Computed values

PET-MAD-S 1.6 (machine-learned potential) gives Cu3AsS4 (Pmn21) (+1.6% biaxial strain in the (001) plane, other dimensions held) a strain energy of 5.309 meV/atom and an average in-plane normal stress (+ tensile, − compressive) of 2.798 GPa.

DFT (PBE) predicts that trigonal ordered CuS₀.₂₅Se₀.₂₅Te₀.₅ (P3m1) has a volume of 22.1 Å^3/atom.

SCAN predicts that cubic manganese monosilicide (F4̄3m) (remark: doubtful: it includes the strain energy of another functional's geometry) has a total-energy difference E − E_P213 of 1043 meV/atom.

r2SCAN meta-GGA predicts that NiIn2 (Fm-3m) has a D_calc of 8.155 g cm⁻³, an average distance from each atom to its closest neighbor of 2.671 Å, a length of lattice vector a of 6.170 Å and an average distance from the Ni site to its 8 nearest neighbors of 2.671 Å.

DFT (PBE) gives rhombohedral gallium nitride (R3̄m) a volume of 12.5 Å^3/atom. When GaN (P63mc) is measured, the volume is 11.52 Å³/atom (diffraction).

HSE06 hybrid DFT gives trigonal lanthanum gadolinium oxide (P3m1) (ε_biax = +2% in the (0001) plane) a calculated electronic band gap of 5.47 eV.

PET-OMat-S (machine-learned potential) gives hexagonal K₅AgS₃ (P6̄2m) an elastic constant C11 of 32.34 GPa, an elastic constant C12 of 25.80 GPa, an elastic constant C13 of 0.80 GPa, an elastic constant C33 of 24.68 GPa and an elastic constant C44 of -0.50 GPa.

MACE-MPA-0 (machine-learned potential) predicts that monoclinic MgSnO₂ (P2₁/m) (uniaxial strain ε = +0.5% along [010]) has a volume of 16.6 Å^3/atom.

DFT (PBEsol) predicts that cubic yttrium fluoride (Pm3̄m) has a ν (Hill average) of 0.328.

DFT (PBEsol) predicts that AuSe2 (Pnnm) (remark: doubtful: it relaxed to a cell whose proportions differ from the given one's by over 8%) has a density of states within about 0.2 eV of the Fermi energy of 0.470 states/eV per atom.

PET-OMat-S (machine-learned potential) gives orthorhombic CoPt₂Ni (Cmmm) (ε_biax = +2% in the (010) plane) a strain energy of 8.665 meV/atom and an average in-plane normal stress (+ tensile, − compressive) of 4.926 GPa.

r2SCAN meta-GGA gives trigonal strontium cerate (P3m1) (ε_biax = -3% in the (0001) plane) a calculated electronic band gap of 2.34 eV.